{"formula": "Ag₂SnMn₃O₈", "sg": "#36", "xc": "r²SCAN", "max. atomic spin moment ms [μB]": 3.800}
{"formula": "BiMnO3", "sg": "R3", "xc": "r²SCAN", "remark": "not the ground state", "max. atomic spin moment ms [μB]": 3.954, "lab value": "BiMnO3 (monoclinic perovskite, C2): ordered moment 3.2 μB (for Mn, 20 K, neutron powder diffraction)"}
{"formula": "Ag4MnSeO6", "sg": "C2/c", "xc": "r²SCAN", "max. atomic spin moment ms [μB]": 3.680}
{"formula": "calcite-type MnCO₃", "xc": "GGA-PBE", "remark": "not the ground state", "max. atomic spin moment ms [μB]": 4.584, "lab value": "ordered moment 5 μB (calcite, for Mn)"}
{"formula": "Sr2GeMnO6", "sg": "P-3m1", "case": "at 3 GPa", "xc": "GGA-PBE", "remark": "not the ground state", "max. atomic spin moment ms [μB]": 2.673}
{"formula": "MnCl₂", "sg": "#164", "case": "cell parameters taken from NiCl₂", "xc": "MS2", "max. atomic spin moment ms [μB]": 4.467}
{"formula": "CsRbCrO₃", "sg": "#64", "xc": "PBE+U", "max. atomic spin moment ms [μB]": 1.920}
{"formula": "NiPS3", "sg": "C2/m", "xc": "LDA+U", "max. atomic spin moment ms [μB]": 1.498, "lab value": "ordered moment 1.05 μB (monoclinic layered honeycomb, for Ni, quoted from earlier experiment)"}
{"formula": "MnZn₄S₅", "sg": "#156", "xc": "r²SCAN", "max. atomic spin moment ms [μB]": 4.404}
{"formula": "EuGa₂Al₂", "sg": "#139", "xc": "GGA-PBE", "max. atomic spin moment ms [μB]": 6.552}
{"formula": "Ba₂InReO₆", "sg": "#225", "xc": "GGA-PBE", "remark": "doubtful", "max. atomic spin moment ms [μB]": 0.906}
{"formula": "Co₄FePt₃", "sg": "#139", "xc": "PW91", "max. atomic spin moment ms [μB]": 2.937}